DFT results

| formula | symmetry | case | expt. | functional | remark | theoretical electronic band gap [eV] |
|---|---|---|---|---|---|---|
| VHf2 | P4/nmm, #129 | - | - | HSEsol | - | 0.00 |
| TiIrRuGe | I-4m2 | - | - | hybrid DFT (HSE06) | - | 0.00 |
| ScFeF6 | R-3, #148 | at the lattice parameters of FeAuF6 | - | DFT (PBEsol) | - | 1.53 |
| SnZr2S3Se3 | P3m1 | - | - | HSE06+D3(BJ) | - | 1.05 |
| Ti2ZrNbN4 | Pmm2, #25 | - | - | DFT (LDA) | - | 0.00 |
| AlInP2 | P3m1, #156 | uniaxial [0001] strain of -0.75% | In0.5Al0.5P (zincblende random alloy, F-43m): smallest direct gap 2.6 eV (film, low-temperature optical absorption) | hybrid DFT (HSE06) | - | 2.24 |
| InSn | C2/m | - | InSn (phase not stated): band gap 0 eV (a metal, no gap) | DFT (PBEsol) | - | 0.00 |
| Li4SrP2 | R-3m | - | - | DFT (LDA) | - | 0.84 |
| WAg2Cu | Pmmm | - | - | r²SCAN+D3(BJ)-ATM | - | 0.00 |
| ZnAu2Pt | Cmm2, #35 | - | - | HISS | - | 0.00 |
| Zr2S3Te | P3m1, #156 | -1% (0001) biaxial strain | - | hybrid DFT (HSE06) | - | 0.00 |
| GaTaTiC | P-3m1, #164 | (0001) in-plane biaxial strain of +3%, no out-of-plane cell relaxation | - | DFT (PBEsol) | - | 0.00 |
| AgMn3Ca2Ge4 | C222, #21 | - | - | DFT (PBEsol) | doubtful | 0.00 |
| delafossite CuYO2 | R-3m, #166 | (11-20) in-plane biaxial strain of +2%, no out-of-plane cell relaxation | unstrained CuYO2 (phase not stated): optical gap 3.5 eV | WC | - | 2.51 |
| digallium triselenide (Ga2Se3) | Cc, #9 | at the lattice parameters of Ga2S3 | unstrained Ga2Se3 (β, Cc): band gap 2.04 eV (77 K, indirect, electroabsorption) | hybrid DFT (HSE06) | - | 2.12 |
| Nb2Sc2O7 | C2/m, #12 | - | - | LAK | - | 0.00 |